Calculated properties

| formula | space group | functional | remark | result | observed |
|---|---|---|---|---|---|
| tetragonal Mg7 Mo16 O32 Sn1 | I-42m | r2SCAN+U | - | maximum local magnetic moment 1.73 Bohr magnetons; magnetization 0.00 T; energy gain of the FM state over the most stable alternative spin configuration -226 meV per magnetic atom | - |
| monoclinic Gd1 Li1 O12 P4 | C2/c | DFT-r2SCAN | the magnetic order is undecided | maximum local magnetic moment 6.88 Bohr magnetons; magnetization 0.36 T; energy gain of the FM state over the most stable alternative spin configuration 0.0 meV per magnetic atom | - |
| orthorhombic Al7 O48 Ta16 Zr1 | Fmmm | DFT-r2SCAN | - | maximum local magnetic moment 0.09 Bohr magnetons; magnetization 0.01 T; energy gain of the FM state over the most stable alternative spin configuration 18 meV per magnetic atom | - |
| In17TcSe27 | P1 | r2SCAN+rVV10 | the magnetic order is undecided | maximum local magnetic moment 1.57 Bohr magnetons; magnetization 0.00 T; energy gain of the FM state over the most stable alternative spin configuration -1 meV per magnetic atom | - |
| Ti4V7ReO28 | R3 | DFT-r2SCAN | - | maximum local magnetic moment 0.87 Bohr magnetons; magnetization 0.00 T; energy gain of the FM state over the most stable alternative spin configuration -13 meV per magnetic atom | - |
| tetragonal Bi2 Co1 Ti4 | I4/mcm | r2SCAN+rVV10 | the magnetic order is undecided | maximum local magnetic moment 0.36 Bohr magnetons; magnetization 0.00 T; abs(P(E_F)) 0.00 %; energy gain of the FM state over the most stable alternative spin configuration -2 meV per magnetic atom | - |
| trigonal Fe1 Te2 V1 | P3m1 | r2SCAN+rVV10 | the magnetic order is undecided | maximum local magnetic moment 3.07 Bohr magnetons; magnetization 0.00 T; abs(P(E_F)) 0.00 % | - |
| Zr4AlN2 | P63/mmc | DFT-r2SCAN | the magnetic order is undecided | maximum local magnetic moment 0.07 Bohr magnetons; magnetization 0.06 T; abs(P(E_F)) 29 % | - |
| monoclinic Cu5 Na8 O10 | Cm | DFT-r2SCAN | - | maximum local magnetic moment 0.60 Bohr magnetons; magnetization 0.00 T; energy gain of the FM state over the most stable alternative spin configuration -9 meV per magnetic atom | - |
| tetragonal Ba4 Mo3 O10 | I4/mmm | DFT-r2SCAN | - | maximum local magnetic moment 0.90 Bohr magnetons; magnetization 0.00 T; abs(P(E_F)) 0.00 % | - |
| quaternary Heusler MnCoNiSn | - | r2SCAN+rVV10 | - | maximum local magnetic moment 3.77 Bohr magnetons; magnetization 1.28 T; abs(P(E_F)) 31 %; energy gain of the FM state over the most stable alternative spin configuration 103 meV per magnetic atom | saturation moment per atom 1.2 μB (5 K, magnetisation isotherm to 50 kOe) |
| ThBi | Pm-3m | DFT-r2SCAN | the magnetic order is undecided | maximum local magnetic moment 0.40 Bohr magnetons; magnetization 0.15 T; abs(P(E_F)) 3 %; energy gain of the FM state over the most stable alternative spin configuration 2 meV per magnetic atom | - |
| monoclinic B1 Cu3 O5 | P21/c | DFT-r2SCAN | - | maximum local magnetic moment 0.59 Bohr magnetons; magnetization 0.00 T; energy gain of the FM state over the most stable alternative spin configuration -14 meV per magnetic atom | - |
| monoclinic Hf7 Mg16 Mo1 O32 | C2/m | DFT-r2SCAN | the magnetic order is undecided | maximum local magnetic moment 1.09 Bohr magnetons; magnetization 0.03 T; energy gain of the FM state over the most stable alternative spin configuration 0.0 meV per magnetic atom | - |
| tetragonal Fe2 P2 Rb1 | I4/mmm | DFT-r2SCAN | - | maximum local magnetic moment 2.63 Bohr magnetons; magnetization 0.00 T; energy gain of the FM state over the most stable alternative spin configuration -275 meV per magnetic atom | - |
| rhombohedral Fe3 Sn2 | R-3m | DFT-PBEsol | - | maximum local magnetic moment 2.07 Bohr magnetons; magnetization 0.90 T; abs(P(E_F)) 26 %; energy gain of the FM state over the most stable alternative spin configuration 13 meV per magnetic atom | ordered moment 2.02 μB (rhombohedral, for Fe, 4.2 K), net moment 1.26 μB/atom (roughly, at 5 K, by magnetometry, on a single crystal) |
| trigonal Co4 Ge6 Mn1 | P-3m1 | DFT-r2SCAN | - | maximum local magnetic moment 3.95 Bohr magnetons; magnetization 0.00 T; abs(P(E_F)) 0.00 %; energy gain of the FM state over the most stable alternative spin configuration -29 meV per magnetic atom | - |
| triclinic Bi8 O48 Pb1 Sr16 Y7 | P-1 | r2SCANh | the magnetic order is undecided | maximum local magnetic moment 0.12 Bohr magnetons; magnetization 0.01 T | - |
| tetragonal Ti1 V2 | I4/mmm | DFT-r2SCAN | - | maximum local magnetic moment 1.78 Bohr magnetons; magnetization 0.00 T; abs(P(E_F)) 0.00 %; energy gain of the FM state over the most stable alternative spin configuration -99 meV per magnetic atom | - |
| orthorhombic Te2 Tl2 Y5 | Cmce | DFT-r2SCAN | - | maximum local magnetic moment 0.32 Bohr magnetons; magnetization 0.14 T; abs(P(E_F)) 95 %; energy gain of the FM state over the most stable alternative spin configuration 18 meV per magnetic atom | - |
| kagome CoSn | - | DFT-r2SCAN | - | maximum local magnetic moment 1.13 Bohr magnetons; magnetization 0.00 T; abs(P(E_F)) 0.00 %; energy gain of the FM state over the most stable alternative spin configuration -32 meV per magnetic atom | - |
| triclinic Hf14 Nb1 O32 Zr1 | P1 | DFT-r2SCAN | the magnetic order is undecided | maximum local magnetic moment 0.46 Bohr magnetons; magnetization 0.02 T; energy gain of the FM state over the most stable alternative spin configuration 0.0 meV per magnetic atom | - |
| rhombohedral Al12 O24 Re1 Se2 Sr7 | R3m | DFT-r2SCAN | the magnetic order is undecided | maximum local magnetic moment 2.97 Bohr magnetons; magnetization 0.07 T; energy gain of the FM state over the most stable alternative spin configuration 0.0 meV per magnetic atom | - |
| triclinic Ba7 Ir1 O36 Ti20 | P1 | r2SCAN+U | the magnetic order is undecided | maximum local magnetic moment 1.16 Bohr magnetons; magnetization 0.01 T; energy gain of the FM state over the most stable alternative spin configuration -45 meV per magnetic atom | - |
| cubic Al1 Co4 Zr1 | F-43m | DFT-r2SCAN | - | maximum local magnetic moment 1.59 Bohr magnetons; magnetization 0.80 T; abs(P(E_F)) 51 %; energy gain of the FM state over the most stable alternative spin configuration 43 meV per magnetic atom | - |
| orthorhombic Cd12 Pd1 Te16 Zn3 | Fmm2 | r2SCAN+rVV10 | - | maximum local magnetic moment 0.67 Bohr magnetons; magnetization 0.02 T | - |
| orthorhombic Al1 Co2 Sc6 | Immm | DFT-r2SCAN | the magnetic order is undecided | maximum local magnetic moment 0.33 Bohr magnetons; magnetization 0.00 T; abs(P(E_F)) 0.00 %; energy gain of the FM state over the most stable alternative spin configuration -1 meV per magnetic atom | - |
| hexagonal Fe3 Ge1 Zr2 | P63/mmc | DFT-r2SCAN | - | maximum local magnetic moment 2.34 Bohr magnetons; magnetization 0.59 T; abs(P(E_F)) 30 %; energy gain of the FM state over the most stable alternative spin configuration 9 meV per magnetic atom | - |
| hexagonal In1 La1 Ni5 | P63/mmc | DFT-r2SCAN | the magnetic order is undecided | maximum local magnetic moment 0.51 Bohr magnetons; magnetization 0.16 T; abs(P(E_F)) 38 %; energy gain of the FM state over the most stable alternative spin configuration 1 meV per magnetic atom | - |
| trigonal Mn2 Nb1 S6 | P-31m | r2SCAN+rVV10 | the magnetic order is undecided | maximum local magnetic moment 2.67 Bohr magnetons; magnetization 0.00 T; abs(P(E_F)) 0.00 %; energy gain of the FM state over the most stable alternative spin configuration -2 meV per magnetic atom | - |
| CrZr3S8 | R-3m | r2SCAN+rVV10 | the magnetic order is undecided | maximum local magnetic moment 2.62 Bohr magnetons; magnetization 0.11 T; abs(P(E_F)) 63 %; energy gain of the FM state over the most stable alternative spin configuration 0.0 meV per magnetic atom | - |
| Zn17MnW18N36 | P-3m1 | DFT-r2SCAN | the magnetic order is undecided | maximum local magnetic moment 4.07 Bohr magnetons; magnetization 0.08 T; energy gain of the FM state over the most stable alternative spin configuration -1 meV per magnetic atom | - |